First-principles data

compound; symmetry; system; experiment; theory; remark; result
Y2AlSi2; C2/m; Zn substituting for Si, 1 in 14; -; DFT (PBE); -; substitutional energy 1.03 eV
bismuth niobate; I4_1/amd, no. 141; -; BiNbO4 (Pnna): band gap = 3.08 eV (powder, diffuse reflectance); DFT (PBEsol); -; calculated band gap 2.71 eV
Ge5Sn; P3m1, no. 156; neutral germanium vacancy (site 4 of 5), cell size N_atoms = 24; -; DFT (PBEsol); -; "mean radial shift ⟨Δr⟩ of the defect's first neighbours (negative if inward) -0.430 Å; maximum host-atom displacement 1.045 Å"
L12 Fe3Ni; -; (111)-oriented surface, slab thickness = 6.2 Å; -; DFT (PBE); -; surface formation energy 2.12 J m-2
ZrFe6Ge6; P6/mmm; -; volume = 13.59 Å³/atom (diffraction); MACE-MPA-0 (machine-learned potential); -; V/N 13.8 A^3/atom
SnMgTiTe4; R3m; sheet, 2 layers; -; r2SCAN meta-GGA; -; magnetic moment per atom 0.06 μ_B/atom
CsRbSiBrI5; Imm2, no. 44; (010)-oriented surface, slab thickness = 15.9 Å; -; DFT (PBEsol); -; "mean NN distance 2.865 Å; distance between the top and bottom atomic planes of the slab 15.54 Å; shortest nearest-neighbor distance 2.408 Å"
ordered Ba0.75Sr0.25; Fm-3m, no. 225; -; -; DFT (PBEsol); -; "a-axis length 9.657 Å; mass density 3.685 g/cc; mean NN distance 4.181 Å; shortest nearest-neighbor distance 4.181 Å"
ordered CdSe0.5Te0.5; P3m1, no. 156; neutral tellurium vacancy, 36-atom supercell at +1.5% equibiaxial strain parallel to (0001), pure elements as reservoirs; -; DFT (PBE); doubtful; formation energy 2.31 eV
GeSc2SeTe3; Imm2, no. 44; (100)-oriented surface, slab thickness = 8.7 Å; -; r2SCAN meta-GGA; -; IP 4.79 eV
In2GaAlSe6; R3; -; -; DFT (PBE); doubtful; DOS within ~0.4 eV of EF 0.030 states/eV per atom
1T-HfSe2; P-3m1; Cl substituting for Se, 1 in 18; -; MACE-MPA-0+D3(BJ) (machine-learned potential); -; substitutional energy -0.99 eV
zirconium diselenide; -; 2D form; -; DFT (PBEsol); -; "a-axis length 3.743 Å; mean NN distance 2.676 Å; z_max − z_min of the atomic positions 3.157 Å; average distance between Zr and its 6 nearest neighbours 2.676 Å"
Heusler VMn2Al; Fm-3m; In substituting for Al, 1 in 8; -; AM05; doubtful: it includes the strain energy of another functional's geometry; substitutional energy 1.82 eV
chromium titanium zirconium nitride CrTiZrN3; P3m1, no. 156; neutral titanium on the zirconium site, relative to the pure elements, supercell of 24 atoms; -; DFT (PBE); -; formation energy -0.01 eV
tungsten molybdenum sulfide WMo2S6; Cm, no. 8; -; -; r²SCAN+D3(BJ); -; formation energy per atom -1.05 eV per atom
wurtzite indium arsenide; -; neutral arsenic on the indium site, cell size N_atoms = 36; -; r2SCAN meta-GGA; doubtful; "total spin magnetic moment of the cell 0.249 Bohr magnetons; maximum local spin moment 0.027 Bohr magnetons"
zirconium cobalt silicide ZrCo6Si6; P6/mmm, no. 191; -; -; WC; -; formation energy per atom -0.66 eV per atom
ordered Cs0.5Rb0.5Cl0.5I0.5; R3m, no. 160; (11-20)-oriented surface, slab thickness = 10.2 Å; -; DFT (PBEsol); -; E_vac − E_CBM 1.65 eV
L12 Ni3Fe; Pm-3m, no. 221; copper atom occupying an iron lattice site, 1-in-8 replacement; -; RPBE; doubtful; total spin magnetic moment of the cell 35.62 Bohr magnetons
CsTlIBr2; P4/mmm; -; -; DFT (PBE); -; "mass density 4.776 g/cc; mean NN distance 3.235 Å; a-axis length 5.932 Å; c lattice constant 6.166 Å; average distance between Br and its 2 nearest neighbours 2.966 Å; average distance between I and its 2 nearest neighbours 3.083 Å"
gallium scandium aluminum oxide GaScAl2O6; R3, no. 146; -; -; DFT (PBE); doubtful: it includes the strain energy of another functional's geometry; formation energy per atom -2.80 eV per atom
1T-HfS2; P-3m1; sheet, 2 layers; -; DFT-LDA; -; cleaving energy 0.20 J m-2
rock-salt NbC; Fm-3m; (001) surface, 11.2 Å film; NbC (Fm-3m): mean surface energy = 2.35 J/m²; SevenNet-l3i5 (machine-learned potential); -; surface formation energy 1.58 J m-2
intermetallic Li5Sn2; R-3m, no. 166; (0001)-oriented surface, slab thickness = 6.6 Å; -; DFT (PBE); -; work function Φ 2.79 eV
Co3NiPtCu3Al8; Pmm2; -; -; MACE-MPA-0 (machine-learned potential); -; "speed of sound (shear waves, polycrystal) 2.939 km/s; Debye temperature from elastic wave velocities 422.8 K"
intermetallic LaCu3Ni2; Cmmm, no. 65; -; -; DFT (PBE); doubtful: it includes the strain energy of another functional's geometry; enthalpy of mixing ΔH_mix from the P6/mmm end members LaNi5 and LaCu5 -34.80 meV atom⁻¹
gallium antimonide; -; (110)-oriented surface, slab thickness = 13.2 Å; electron affinity = 4.06 eV (single crystal, (110) face, photoelectric threshold minus gap); DFT-LDA; -; E_vac − E_CBM 4.19 eV
InGa2PAs2; I-4m2, no. 119; (100)-oriented surface, slab thickness = 6.1 Å; -; DFT (PBE); doubtful: it includes the strain energy of another functional's geometry; surface formation energy 0.58 J m-2
MnP-type nickel germanide; -; (001)-oriented surface, slab thickness = 11.5 Å; -; DFT (PBE); doubtful: it includes the strain energy of another functional's geometry; surface formation energy 1.42 J m-2
In3P2As; I-4m2, no. 119; (100)-oriented surface, slab thickness = 8.5 Å; -; DFT (PBE); -; E_vac − E_CBM 4.06 eV
cobalt; -; film, in (111) orientation,, about 8 Å thick, with palladium in place of the outermost cobalt; -; DFT (PBEsol); -; "mean NN distance 2.419 Å; z_max − z_min of the atomic positions 6.411 Å; shortest interatomic distance between a substituted site and the remainder of the film 2.652 Å"